Within DFT (PBE), TaSbNbAsO10 [Amm2] is found to have a Γ-point frequency of the computational cell's topmost phonon branch of 943.6 cm-1.
The (0 1 0) face of Ba2Sn [Pnma] (5.5 Å film) was studied in DFT (PBEsol), where its vacuum work function equals 2.11 eV.
Within DFT (PBEsol), Sn substituting for Ga (site 3 of 3) in GaAlAs2 [P3m1] (1 in 9) (remark: doubtful) is found to have a total magnetic moment per cell of 0.353 μ_B and a largest local spin magnetic moment μ_spin of 0.039 μ_B.
Within DFT-LDA, Cu substituting for Zn in Mg2CdZnS4 [I-42m] (under +1.2% of biaxial strain in the (001) plane, 1 in 4) (remark: doubtful: it includes the strain energy of another functional's geometry) is found to have a substitution energy of 2.11 eV.
Within DFT-LDA, a nanosheet of 2H-WS2 (2 layers) is found to have an EA of 4.25 eV. As measured, WS2 (R3m) has an electron affinity of 3.62 eV (film, 1 layer, inverse photoemission with UPS).
A nanosheet of α-PtO2 [P-3m1] (3 layers) was studied in r2SCAN+D3(BJ), where its hole effective mass (harmonic mean over directions) equals 1.967 m_0.
The (1 1 0) face of diamond cubic Si (15.4 Å film, hydrogen-capped) was studied in revTPSS, where its EA equals 3.89 eV.
HgTe [P3_221] was studied in DFT (PBEsol), where its cell volume per atom equals 29.9 A^3/atom. Measurements on HgTe (F-43m) find a volume of 33.50 Å³/atom (diffraction).